r2SCAN+rVV10 run on ReO2F2 (space group P4/mmm, No. 123) (remark: the magnetic order is undecided) finished: total magnetic moment per atom = 0.1 μB/atom
r2SCAN run on Ni2TlIn2 (space group P-3m1) finished: ΔHf = -0.1 eV atom⁻¹
PBEsol, Reuss's bound at 300 K run on PrW4C4 (space group I4/m, No. 87) finished: PBEsol Reuss bulk modulus KR at 300 K = 228 GPa
r2SCAN run on TiNi2ZnAl4 (space group I4/mmm, No. 139) finished: r2SCAN electron-phonon resistivity at 300 K in the lowest-resistivity direction = 16.41 uOhm cm
r2SCAN+rVV10, averaged at 300 K run on KSH (space group R3m, No. 160) finished: mean hole effective mass mh* = 1.83 m_e
r2SCAN run on Lu3In3GeF22 (space group R-3, No. 148) finished: mean atomic volume = 16 Å3/atom
PBEsol, Reuss's bound at 300 K run on YbCdGe (space group P-62m, No. 189) finished: PBEsol Reuss bulk modulus KR at 300 K = 59 GPa
BEEF-vdW run on rhombohedral SrUO4 finished: mean atomic volume = 14 Å3/atom
PBEsol run on CaMg2Ag (space group Cmcm, No. 63) finished: ΔHf = -0.2 eV atom⁻¹
r2SCAN run on Lu5Ge3 (space group P6_3/mcm, No. 193) finished: calculated energy gap = 0.0 eV
HSE06 run on HfZrO4 (space group P21/c) finished: calculated energy gap = 5.4 eV
r2SCAN run on CoPtO2 (space group P63/mmc) finished: total magnetic moment per atom = 0.0 μB/atom
r2SCAN+D4 run on Cd2SeCl2 (space group P3m1, No. 156) finished: ΔHf = -1.0 eV atom⁻¹
r2SCAN+rVV10 run on KNaTiO3 (space group C2/c, No. 15) finished: frequency of the lowest-lying optical mode = 75 cm⁻¹, highest Γ-point phonon frequency including LO–TO splitting = 873 cm⁻¹, combined spectral width of the hyperbolic regions = 587 cm⁻¹
r2SCAN+rVV10 run on Tl2I3Br (space group I4mm) finished: calculated smallest valence-to-conduction band separation at the same k-point = 1.99 eV
r2SCAN, harmonic run on delafossite AgGaO2 (space group R-3m, No. 166) finished: upper-to-lower edge frequency ratio of the lowest phonon band gap (r2SCAN, 1 if no gap) = 1.03, phonon cutoff frequency from r2SCAN = 700 cm⁻¹, min. optical phonon freq. at Γ (DFT-r2SCAN, neg. if imag.) = 81 cm⁻¹, average vibrational frequency of Ag (r2SCAN) = 126 cm⁻¹, 1D u_rms(Ag) at 298 K (r2SCAN) = 0.088 angstrom, 1D u_rms(Ag) at 0 K (r2SCAN) = 0.0391 angstrom
a learned potential, at 300 K with vibrations, on a structure that the potential relaxed and DFT didn't run on NdNi2As2 (space group I4/mmm, No. 139) finished: finite-temperature volume V at 300 K (MLIP, vibrations included) = 16.46 Å3/atom [experiment: NdNi2As2 (P4/nmm): volume = 16.15 Å³/atom (diffraction)]
HSE06 run on LiLaTi2O6 (space group Cmmm) finished: calculated smallest valence-to-conduction band separation at the same k-point = 3.32 eV
derived from HSE06 and from r2SCAN's bands fitted to HSE06's (with spin-orbit coupling) run on BaMgBiCl (space group P4/nmm, No. 129), temperature: 300, bands: hse06, carriers: electrons, doping: 19 finished: calculated Eg (with SOC) = 1.00 eV
PBE run on MgCoSi2 (space group Cmcm, No. 63) finished: mean atomic volume = 14 Å3/atom
r2SCAN, of the electrons alone run on Na3F5 (space group P-3m1) finished: refractive index (RI) = 1.419, n_max − n_min = 0.297
r2SCAN+rVV10 run on KNaSiF6 (space group F-43m, No. 216) finished: mass density = 2.78 g/cm³, energy relative to the most stable decomposition products = 19 meV atom⁻¹, cohesive energy per atom = 4.76 eV atom⁻¹
r2SCAN+rVV10 run on TlTaBr5Cl3 (space group P1, No. 1) finished: mass density = 5.08 g/cm³, cohesive energy per atom = 3.25 eV atom⁻¹
r2SCAN run on antiperovskite Ni3ZnN finished: total magnetic moment per atom = 0.0 μB/atom
r2SCAN run on Y4C7 (space group P2_1/c, No. 14) finished: mass density = 4.58 g/cm³, energy relative to the most stable decomposition products = -36 meV atom⁻¹, cohesive energy per atom = 6.79 eV atom⁻¹, D(EF) = 0.00 per eV per atom
r2SCAN run on Cs3AgGe4 (space group Pmmn, No. 59), temperature: 300 finished: largest eigenvalue of κ_lat (r2SCAN, phonon BTE, T = 300 K) = 0.67 W/m-K, smallest principal value of the lattice thermal conductivity tensor at 300 K from the Boltzmann transport equation with r²SCAN = 0.29 W/m-K, max/min LTC anisotropy at 300 K (DFT-r2SCAN + BTE) = 2.34, average lattice thermal conductivity κL at 300 K without isotope scattering (Boltzmann transport equation, r2SCAN) = 0.43 W/m-K, mode-averaged phonon linewidth normalized by frequency at 300 K with the r2SCAN meta-GGA = 5.9 %, off-diagonal share of κ_lat at 300 K with the r2SCAN meta-GGA = 20 %
r2SCAN+rVV10 run on Cs2BaSnTe4 (space group I-42m, No. 121) finished: total magnetic moment per atom = 0.0 μB/atom
r2SCAN run on Li6Nd(BO3)3 (space group P21/c) finished: mass density = 3.08 g/cm³, energy relative to the most stable decomposition products = 6 meV atom⁻¹
r2SCAN run on SrNiP (space group P-6m2, No. 187) finished: mean atomic volume = 20 Å3/atom
r2SCAN run on cubic perovskite CsGeBr3 finished: total magnetic moment per atom = 0.0 μB/atom
r2SCAN run on LiCaCd (space group Cmcm) finished: mass density = 3.54 g/cm³, energy relative to the most stable decomposition products = -10 meV atom⁻¹, cohesive energy per atom = 1.84 eV atom⁻¹, D(EF) = 0.51 per eV per atom
r2SCAN run on LaMgNi4 (space group F-43m, No. 216) (remark: the magnetic order is undecided) finished: total magnetic moment per atom = 0.1 μB/atom